{"formula": "Ag2AuTlTiSe4", "sg": "P-42m", "xc": "PBEsol", "lowest optical phonon at the zone centre (negative if imaginary) [cm⁻¹]": 28.28, "mean electronic relative permittivity": 8.182, "long-wavelength refractive index (mean over directions)": 2.860}
{"formula": "BePb4SSe4", "sg": "#160", "xc": "B3PW91", "computed band gap [eV]": 1.55}
{"formula": "HgZn5Te6", "sg": "#21", "xc": "Stillinger-Weber (force field)", "bulk modulus [GPa]": 52}
{"formula": "ZrPd2P2", "sg": "#164", "xc": "PBEsol", "bulk modulus [GPa]": 163}
{"formula": "MgSn2", "sg": "P-62m", "case": "on the lattice of MgIn2", "xc": "HSE06", "computed band gap [eV]": 0.00}
{"formula": "Sr2NbO4", "sg": "#139", "xc": "PBEsol", "remark": "without LO-TO splitting", "top optical phonon [cm⁻¹]": 636}
{"formula": "B5N4P", "sg": "I-4m2", "xc": "PBEsol", "shear modulus (Hill average) [GPa]": 291.2, "Young's modulus (Hill average) [GPa]": 666.6, "elastic constant C11 [GPa]": 695.2, "elastic constant C12 [GPa]": 48.34, "elastic constant C13 [GPa]": 172.2}
{"formula": "Rb2TaNbS6", "sg": "#44", "xc": "optB88-vdW", "mean electron mass [electron masses]": 0.74}
{"formula": "Al3Tl2P3S3", "sg": "#6", "xc": "r2SCAN", "remark": "doubtful", "hole mass (harmonic mean over directions) [m_e]": 1.387}
{"formula": "MgCd2WO6", "sg": "#146", "case": "+3% [0001]/[11-20] shear strain", "xc": "PBEsol", "lowest optical phonon at the zone centre (negative if imaginary) [cm⁻¹]": 40.45, "mean electronic relative permittivity": 5.524, "long-wavelength refractive index (mean over directions)": 2.350}
{"formula": "Ge3SeTe2", "sg": "P3m1", "case": "+1.2% biaxial strain in the (0001) plane", "xc": "r2SCAN", "remark": "without LO-TO splitting", "top optical phonon [cm⁻¹]": 188}
{"formula": "Sc2SnTe", "sg": "C2/m", "xc": "PET-OMAD-S (machine-learned potential)", "volume [Å³ per atom]": 24.6}
{"formula": "Na2PbCdCl6", "sg": "#146", "xc": "HSE12", "computed band gap [eV]": 4.91}
{"formula": "Zr2NbCo2", "sg": "#71", "case": "under biaxial strain of +1.2% in the (001) plane", "xc": "PBEsol", "computed band gap [eV]": 0.00}
{"formula": "YInF6", "sg": "Fm-3m", "xc": "PET-MAD-S 1.6 (machine-learned potential)", "shear modulus (Hill average) [GPa]": 32.43, "Young's modulus (Hill average) [GPa]": 86.54, "elastic constant C11 [GPa]": 223.0, "elastic constant C12 [GPa]": 19.13, "elastic constant C44 [GPa]": 11.19, "Poisson's ratio (Hill average)": 0.334}
{"formula": "In3GaSe3S", "sg": "Cm", "case": "+1.5% uniaxial strain along [001], other dimensions held", "xc": "r²SCAN+D3(BJ)", "computed smallest direct gap [eV]": 0.897}
{"formula": "Ru4CuAl5", "sg": "#123", "xc": "PBEsol", "density of states within about 0.2 eV of the Fermi level [states/eV per atom]": 0.588, "shear modulus (Hill average) [GPa]": 104.0, "Young's modulus (Hill average) [GPa]": 265.3, "elastic constant C11 [GPa]": 301.3, "elastic constant C12 [GPa]": 153.9, "elastic constant C13 [GPa]": 135.9}
{"formula": "Cu3In2", "sg": "#12", "xc": "SCAN+rVV10", "remark": "doubtful: it includes the strain energy of another functional's geometry", "energy of formation [eV per atom]": 0.09}
{"formula": "LiBiF4", "sg": "#141", "xc": "PBEsol", "volume [Å³ per atom]": 13.3, "lab value": "LiBiF4 (I41/a): volume 13.25 Å³/atom (diffraction)"}
{"formula": "Sb2Te5", "sg": "Fdd2", "xc": "r2SCAN", "energy of formation [eV per atom]": 0.00}
{"formula": "ZrAgGa2", "sg": "P4/mmm", "xc": "BEEF-vdW", "lowest optical phonon at the zone centre (negative if imaginary) [cm⁻¹]": 96.37}
{"formula": "K2PtSe2", "sg": "#71", "case": "+2.25% [100]/[010] shear strain", "xc": "r2SCAN", "computed band gap [eV]": 1.20}
{"formula": "MgSnSe2", "sg": "#156", "xc": "HSE06", "computed band gap [eV]": 1.77}
{"formula": "CoPtSi4", "sg": "#123", "case": "P = 12 GPa", "xc": "r2SCAN", "resistivity at 300 K [μΩ cm]": 14.1}